Computed values

Task: estimate the r2SCANh+SOC result for ZnHg3Se4 [I-42m] (on the lattice of CdHg3Se4) (remark: doubtful: the k-mesh, or the interpolation on it, may be too coarse).
Answer: calculated VBM–CBM gap 0.21 eV

Experiment gives NbB (Cmcm) a band gap of 0 eV (a metal, no gap).
Task: estimate the DFT-HSE06 result for CrB-type NbB.
Answer: calculated VBM–CBM gap 0.00 eV